Calculated properties

Calculations on Na6AlB29N26H18 (P3, #143) with r2SCAN+rVV10 yield an atomic volume of 9.8 Å^3/atom.
With r2SCAN+rVV10, we obtain for Bi2In3O4F7 (Aem2) an atomic volume of 12.7 Å^3/atom.
With r2SCAN+U, we obtain for Mo7Si15BAsO48 (P1) an atomic volume of 12.0 Å^3/atom.
Calculations on NaLi15O8 (R3m) with r2SCAN yield an atomic volume of 8.4 Å^3/atom.
With HSE06, we obtain for SrSbO3 (P21/c) an atomic volume of 14.2 Å^3/atom.
With r2SCAN, we obtain for Pd3Ni3Ti2 (P63/mmc, #194) an atomic volume of 13.2 Å^3/atom.
With HSE06, we obtain for ordered Mg0.5Zn0.5SiAs2 (I-4, #82) an atomic volume of 22.6 Å^3/atom.
Calculations on GaSbS3 (Cmc21, #36) with rev-vdW-DF2 yield an atomic volume of 24.4 Å^3/atom.
With r2SCAN, we obtain for TiTaB2 (Amm2) an atomic volume of 10.9 Å^3/atom.
With r2SCAN, we obtain for ordered Hf0.5Zr0.5NI0.5Br0.5 (Pm, #6) an atomic volume of 24.0 Å^3/atom.
Calculations on Hf3TiO2N4 (Ibca) with r2SCAN yield an atomic volume of 12.1 Å^3/atom.
Calculations on ZrTe (R-3m, #166) with r2SCAN yield an atomic volume of 29.0 Å^3/atom. In experiments on ZrTe (P-6m2), the volume is 23.63 Å³/atom (diffraction).
With r2SCAN, we obtain for Li4GeSiO6 (Pmn21) an atomic volume of 10.2 Å^3/atom.
With r2SCAN, we obtain for ordered Sn0.5Ge1.5O3 (R3, #146) an atomic volume of 14.6 Å^3/atom.
With r2SCAN, we obtain for Rh2NbTi (I4/mmm, #139) an atomic volume of 15.2 Å^3/atom.
With r2SCAN+rVV10, we obtain for ordered GaSb0.25P0.75 (Pmn21, #31) an atomic volume of 21.9 Å^3/atom.
Calculations on Bi2Ta4Hf2Na (Amm2, #38) with r2SCAN yield an atomic volume of 22.5 Å^3/atom.
Calculations on TbCsTeCl2 (Pnma, #62) with HSEsol yield an atomic volume of 34.1 Å^3/atom.
With r2SCAN+U, we obtain for NbFeO4 (Pmma, #51) an atomic volume of 12.5 Å^3/atom. Measurements on NbFeO4 (P2/c) find a volume of 10.82 Å³/atom (diffraction).
With r2SCAN, we obtain for TaN (P-6m2, #187) an atomic volume of 11.3 Å^3/atom. Measurements on TaN (P6/mmm) find a volume of 11.28 Å³/atom (diffraction).
Calculations on AlFeTh (P-62m, #189) with r2SCAN yield an atomic volume of 20.0 Å^3/atom.
Calculations on ScBaSi3 (P6/mmm, #191) with r2SCAN+rVV10 yield an atomic volume of 23.6 Å^3/atom.
Calculations on MoTa6PdLa8O32 (P1, #1) with r2SCANh yield an atomic volume of 13.5 Å^3/atom.
With HSE06, we obtain for TiInTl3GeO10 (P21/m, #11) an atomic volume of 12.2 Å^3/atom.